MgAs₂ (#98), temperature: 300; Boltzmann equation in PET-MAD, on a structure that the potential relaxed and DFT didn't; mean phonon thermal conductivity κph at 300 K from the Peierls-Boltzmann equation with a learned interatomic potential 6.93 W/(m K); BTE-calculated κ_latt in the direction of easiest heat flow at 300 K (ML interatomic potential) 9.19 W/(m K); smallest principal value of the MLIP-based BTE lattice thermal conductivity tensor at 300 K 5.79 W/(m K); κph anisotropy ratio (max/min, 300 K, MLFF + BTE) 1.59; isotropic average of κl at 300 K in the absence of isotopic disorder (MLFF-based Boltzmann transport calculation) 7.00 W/(m K); average phonon linewidth-to-frequency ratio at 300 K from the Boltzmann transport equation with a machine-learned interatomic potential 0.81 %
Al₄SiO₈ (#216); r²SCAN; crystallographic density Dx 3.66 g/cm³; energy above the lowest-energy combination of other phases 326 meV per atom; cohesive energy Ec 6.13 eV/atom; vs experiment: Al4SiO8 (2:1 mullite, Pbam): density = 3.125 g/cm³ (298 K, X-ray diffraction)
Tl₄CdZn₅Te₈ (#5), temperature: 300; r²SCAN; c-axis lattice thermal conductivity at 300 K from the Boltzmann transport equation with r2SCAN 0.49 W/(m K)
Na₆Be₃(BO₃)₄ (#161); HSE; calculated minimum direct band gap 4.88 eV
V₂Mo₃O₁₄ (#7); r2SCAN+U; atomic volume 13.2 Å³/atom
Cu₄Pb₃Ge (#139); r²SCAN; crystallographic density Dx 10.08 g/cm³; energy above the lowest-energy combination of other phases 73 meV per atom; cohesive energy Ec 3.42 eV/atom; total density of states (TDOS) at EF 0.36 per eV per atom
Zr₂Se₃ (#167); r²SCAN; bulk modulus B 79 GPa
Pb₄Zr₃GeO₁₂ (#160); HSE; magnetic moment per atom 0.00 Bohr magnetons per atom
Nb6AuIn (Pmna); r²SCAN; atomic volume 18.2 Å³/atom
LiGaAl₂O₅ (#46), (001) surface plane; r²SCAN; specific surface energy 1.04 J/m²
Os₂Ir₃Ga₂Al₇ (#118); HSE; calculated electronic band gap 0.00 eV
Mn3FeCo4 (P4/mmm); r²SCAN; bulk modulus B 205 GPa
Y2S3 (Fddd); r2SCAN+rVV10; ΔEf -2.40 eV/atom; vs experiment: Y2S3 (P21/m): formation enthalpy = -1180 kJ/mol (298 K)
FeTi₆SbO₁₆ (#12); r2SCAN+U; ΔEf -2.89 eV/atom
GaAl4As5 (R3m); HSE; Nv*K* (electrons, HSE06) 4; me* (HSE06, lightest direction) 0.27 m_e; effective mass m* of electrons along the axis of largest mass from the HSE06 hybrid functional 0.31 m_e; min[E_CB2(k) − E_CB1(k)] for k near the CBM (HSE06) 0.36 eV; assured HSE06 conduction-band complexity factor 4; assured m*_DOS,e (HSE06) 0.75 m_e
LiPtAl2 (Fm-3m), (331) surface; r²SCAN; specific surface energy 1.30 J/m²
Ge4Te3Se (P63mc); r2SCAN+rVV10; crystallographic density Dx 5.72 g/cm³; energy above the lowest-energy combination of other phases 7 meV per atom; cohesive energy Ec 3.41 eV/atom
GaAlN₂ (#26), temperature: 300, bands: hse06, carriers: holes, doping: 19; AMSET (r2SCAN's bands fitted to HSE06's, with spin-orbit coupling); μp at 300 K from AMSET 46 cm²/(V s); hole mobility μh at 300 K along the second-highest-mobility axis (AMSET) 46 cm²/(V s); relative contribution of polar optical phonons to hole scattering in the pure crystal at 300 K 63 %; polar optical phonon scattering rate of holes in the pure crystal at 300 K 14.2 per ps; AMSET-calculated mobility at 300 K for a hole concentration of 10¹⁹ cm⁻³ 18 cm²/(V s); electrical conductivity σ computed with AMSET for 10¹⁹ cm⁻³ hole doping at 300 K 29 S/cm; vs experiment: Al0.5Ga0.5N (alloy, wurtzite, P63mc): hole mobility = 2.7 cm²/(V s) (film, 2.2e+17 carriers per cm³, p-type, Mg-doped, on AlN/sapphire template)
Pt2Al3O6H (P-3m1), (0001) surface; r2SCAN+D4; WF 2.60 eV
Al₃CrO₆ (#146); r2SCAN+U; crystallographic density Dx 4.31 g/cm³; energy above the lowest-energy combination of other phases 16 meV per atom
YIrO5 (C2/c), (100) surface; r²SCAN; WF 6.21 eV
NbIr₂B₂ (#160); r²SCAN; ΔEf -0.55 eV/atom
MgCu₆Ga₆ (#71); r2SCAN, from the Fermi surface; average plasma frequency 5.54 eV
ScAl(BO₃)₂ (#148); r²SCAN; G-modulus 112 GPa; Young's modulus 284 GPa
Ni₃GeO₆ (#146); r2SCAN+U; largest atomic magnetic moment 1.66 Bohr magnetons; saturation magnetic polarisation Js 0.50 T; E(lowest non-FM order) − E(FM) 2 meV per magnetic atom
MoRe₃ (#194); r²SCAN; ΔEf 0.15 eV/atom
Ga₂Al₃SeI₉ (#148); r²SCAN; crystallographic density Dx 3.83 g/cm³; energy above the lowest-energy combination of other phases 12 meV per atom; cohesive energy Ec 2.72 eV/atom
Ti₂InO (#194), spin-orbit: if heavy; linear response in r2SCAN; electron-phonon mass enhancement parameter λ 1.14
RbBaYSe₃ (#12); Meep, on r2SCAN with the gap of HSE06; polarization extinction ratio (PER) of the wire grid at 193 nm 34.6 dB; WGP transmittance at 193 nm 27 %
MgAl₂S₄ (#82); HSE; calculated minimum direct band gap 4.52 eV; vs experiment: MgAl2S4 (Pnma): optical gap = 4.33 eV (at 13 K, by optical absorption, on a single crystal)
Ti₂O₂N (#12); r²SCAN; resistivity–MFP product 19.1 10⁻¹⁶ Ω m²; resistivity × electron MFP, best axis 15.1 10⁻¹⁶ Ω m²; ρλ along the worst axis 38.6 10⁻¹⁶ Ω m²; current spin polarisation (positive for majority spin) 0.00 %
Pt₃Zn₂Ga (#47), spin-orbit: if heavy; Ziman's formula (on r2SCAN's electron-phonon coupling, with PBEsol's spin-orbit correction); phonon-limited TCR at 300 K (r2SCAN, including any SOC correction) 0.345 % per K